PET-OMat-S (machine-learned potential) run on ordered AlTe0.5Se0.25S0.25 (Pm), +1% equibiaxial strain in (100) finished: energy relative to the unstrained structure = 0.618 meV/atom, average in-plane stress (tensile positive) = 0.329 GPa
r2SCAN meta-GGA run on Au3NiCu4Sn4 (Amm2) finished: near-Fermi-level density of states (DOS, window half-width ≈ 0.4 eV) = 0.306 states/eV per atom
DFT (PBE) run on ordered BiSbTe1.5Se1.5, ultrathin sheet, isotropic in-plane strain of +0.8% finished: EA = 4.9 eV
DFT (PBE) run on Zn2In2O5 (P63/mmc) finished: electron effective mass = 0.13 m_0
DFT (PBEsol) run on Hf3Nb5N8 (Pmm2) finished: enthalpy of formation = -1.5 eV atom⁻¹
HSE06@PBE run on HfMoO5 (C2/m), under uniaxial strain of -2.4% in the [100] direction, other dimensions fixed finished: calculated Eg = 3.6 eV
DFT (PBEsol) run on ordered Mg0.6Zn0.4O (R-3m), under uniaxial strain of -3% in the [1-100] direction, other dimensions fixed finished: mean nearest-neighbor separation = 2.071 angstrom, d_min(O–first shell) = 2.059 angstrom, longest O–X distance (X = first-shell neighbor) = 2.130 angstrom
DFT-LDA run on Mo4GaSe8 (F-43m), +1.6% biaxial strain in the (001) plane, other dimensions held (remark: doubtful) finished: near-Fermi-level density of states (DOS, window half-width ≈ 0.4 eV) = 0.390 states/eV per atom
DFT (PBE) run on HfGeO4 (I-4m2) finished: bulk modulus B = 176 GPa; vs lab value: HfGeO4 (I41/a): bulk modulus 242 GPa (high-pressure angle-dispersive powder X-ray diffraction)
MACE-MPA-0 (machine-learned potential) run on Al4AsP3 (P-43m), -0.75% biaxial strain in the (111) plane finished: average volume per atom = 21 Å³/atom
r2SCAN+SOC run on AlMoPt2 (Pmm2) finished: near-Fermi-level density of states (DOS, window half-width ≈ 0.2 eV) = 0.540 states/eV per atom, Fermi-surface average of vF = 3.517 10⁵ m/s
PET-OMAD-S (machine-learned potential) run on Ca4Bi2O (I4/mmm) finished: bulk modulus B = 47 GPa
GW (G0W0@PBEsol) run on bismoclite (BiOCl) finished: calculated Eg = 3.6 eV; vs lab value: optical gap 3.36 eV (at an unstated temperature, by diffuse reflectance, on a powder of 21 nm crystallites)
DFT (PBEsol) run on SnGeBi4Te8, sheet, -1% uniaxial strain along a shortest lattice vector finished: a = 4.282 angstrom, b = 7.531 angstrom, mean nearest-neighbor separation = 3.017 angstrom, vertical height h between the lowest and highest atoms = 11.12 angstrom, d_min(Te–first shell) = 2.982 angstrom, longest Te–X distance (X = first-shell neighbor) = 3.271 angstrom
DFT (PBE) run on Pb3VN3 (Cmcm) finished: average volume per atom = 19 Å³/atom
PET-MAD-S 1.6 (machine-learned potential) run on MoTaN2 (Pnnm) finished: frequency of the lowest Γ-point optical mode (negative values denote imaginary frequencies) = -185.6 cm⁻¹
GFN1-xTB (tight binding) run on ordered Ge0.375Si0.625 (Cm), uniaxially strained by -1.5% along [100] finished: energy relative to the unstrained structure = 2.058 meV/atom, uniaxial stress (+ tensile, − compressive) = -1.921 GPa
optB88-vdW run on IrAg3 (Cmmm), at a pressure of 4 GPa finished: near-Fermi-level density of states (DOS, window half-width ≈ 0.2 eV) = 0.592 states/eV per atom, Fermi-surface average of vF = 5.519 10⁵ m/s
DFT-LDA run on ordered TiGa0.25Al0.75 (Pmmm), +1.5% biaxial (010) strain at constant perpendicular cell length (remark: doubtful: it includes the strain energy of another functional's geometry) finished: energy relative to the unstrained structure = 28.37 meV/atom
DFT (PBE) run on NaLaZr2O6 (P4/mmm), at a pressure of 6 GPa finished: a = 4.054 angstrom, lattice parameter c = 8.289 angstrom, ρ_calc = 5.367 g cm⁻³, mean nearest-neighbor separation = 2.199 angstrom, d_min(La–first shell) = 2.710 angstrom, longest La–X distance (X = first-shell neighbor) = 2.867 angstrom
optB88-vdW run on ordered Ta0.5Nb0.5SeTe (P3m1) finished: average volume per atom = 26 Å³/atom
SevenNet-0 (machine-learned potential) run on SrZrS2F2 (P4mm) finished: enthalpy of formation = -2.5 eV atom⁻¹
DFT (PBEsol) run on GaIn2As3 (Cmcm), at a pressure of 2 GPa finished: longest In–X distance (X = first-shell neighbor) = 2.811 angstrom, volume change = -3.451 %
DFT (PBE) run on MoW (P4/mmm) finished: ρλ along the c-axis = 5.623 10⁻¹⁶ Ω m²
DFT (PBE) run on CuPt-ordered Ga0.5Al0.5As (R3m), at a pressure of 0.5 GPa (remark: without LO-TO splitting) finished: highest phonon wavenumber at q = 0 (without LO–TO splitting) = 351 cm⁻¹
DFT (PBEsol) run on ordered Mg0.5Cd0.5SnO2 (Pm), lattice fixed to that of MgCdZn2O4 finished: calculated Eg = 0.4 eV
optB86b-vdW run on 2H-WSe2 (P63/mmc), at 6 GPa finished: calculated Eg^dir = 1.627 eV; vs lab value: WSe2 (P63/mmc): smallest direct gap 1.69 eV (as the energy of the A exciton, extrapolated to 0 K, by reflectance contrast spectroscopy, on a flake 20 nm thick)
DFT (PBEsol) run on FeCoO2 (P3m1), uniaxially strained by -1.5% along [0001] finished: near-Fermi-level density of states (DOS, window half-width ≈ 0.4 eV) = 0.949 states/eV per atom, spin polarization near the Fermi level = -76.32 %, max. atomic spin moment ms = 3.475 Bohr magnetons, energy relative to the unstrained structure = 0.593 meV/atom
DFT (PBEsol) run on Pb2ZrSnO6 (P4mm), uniaxially strained by -1.2% along [001] finished: calculated Eg = 2.3 eV
revTPSS run on D022 TaAl3 finished: near-Fermi-level density of states (DOS, window half-width ≈ 0.2 eV) = 0.165 states/eV per atom, Fermi-surface average of vF = 3.603 10⁵ m/s
HSE06@PBE run on ordered Sn0.5Si0.5O2 (P-6m2) finished: calculated Eg = 4.8 eV
DFT-LDA run on Sn2CSi5 (Cmm2) finished: average volume per atom = 20 Å³/atom